{"formula": "alpha-yttrium disilicate", "case": "-1% uniaxial deformation along [001]", "xc": "HSE06 hybrid DFT", "theoretical minimum vertical band gap [eV]": 6.683}
{"formula": "C9H9NO2", "sg": "P-1", "case": "-2.4% biaxial strain in the (001) plane", "xc": "rVV10", "theoretical minimum vertical band gap [eV]": 2.704}
{"formula": "PbSe3", "sg": "P21/m", "xc": "HSEsol", "theoretical minimum vertical band gap [eV]": 0.524}
{"formula": "W2TiS5Te", "sg": "Cm", "case": "-0.5% (001) biaxial strain", "xc": "HSE06+D3", "theoretical minimum vertical band gap [eV]": 0.846, "strain energy E_s [meV per atom]": 0.470, "mean in-plane stress (negative in compression) [GPa]": -0.572}
{"formula": "CaRhO6Br", "sg": "P312", "case": "+2.4% (0001) biaxial strain", "xc": "B1WC", "theoretical minimum vertical band gap [eV]": 2.450}
{"formula": "C10H6Al2F4N4", "sg": "C2/m", "case": "fixed C10H6Ga2F4N4 cell", "xc": "rVV10", "theoretical minimum vertical band gap [eV]": 3.793}
{"formula": "BaCdO2", "sg": "P3121", "xc": "DD-RSH-CAM", "theoretical minimum vertical band gap [eV]": 3.968}
{"formula": "C6HI2N3O6", "sg": "C2", "case": "at 1.5 GPa", "xc": "PBEsol+D3(BJ)", "theoretical minimum vertical band gap [eV]": 1.825}
{"formula": "BaAlBO3F2", "sg": "P63/m", "case": "at 12 GPa", "observed": "BaAlBO3F2 (P-62c) at ambient pressure: optical gap = 7.52 eV (UV absorption edge)", "xc": "RS-DDH", "theoretical minimum vertical band gap [eV]": 10.66}
{"formula": "Pb3Sb2O8", "sg": "C2/m", "xc": "DD-PBE0", "theoretical minimum vertical band gap [eV]": 3.475}
{"formula": "Pb2Zn3Se5", "sg": "R3m", "case": "at a pressure of 3 GPa", "xc": "BEEF-vdW", "theoretical minimum vertical band gap [eV]": 1.073}
{"formula": "In2Ga3P4Sb", "sg": "Cm", "case": "-1.2% uniaxial strain along [010]", "xc": "DFT-LDA", "theoretical minimum vertical band gap [eV]": 0.496}